{"formula": "Sn2GePb5", "sg": "Pmm2", "case": "+3% biaxial strain in the (001) plane", "xc": "DFT (PBEsol)", "atomic volume [Å³ per atom]": 37.4}
{"formula": "β-silicon tetrabromide", "case": "0.5 GPa", "measured": "SiBr4 (P21/c) at ambient pressure: volume = 33.91 Å³/atom (147 K, diffraction)", "xc": "rev-vdW-DF2", "atomic volume [Å³ per atom]": 31.1}
{"formula": "Sn2S3Se", "sg": "#44", "case": "uniaxial strain ε = -2.4% along [100]", "xc": "r2SCAN meta-GGA", "remark": "doubtful", "m_h* (harmonic average over directions) [mₑ]": 0.515}
{"formula": "SrCaZr2O6", "sg": "#123", "xc": "MACE-MPA-0 (machine-learned potential)", "atomic volume [Å³ per atom]": 14.6}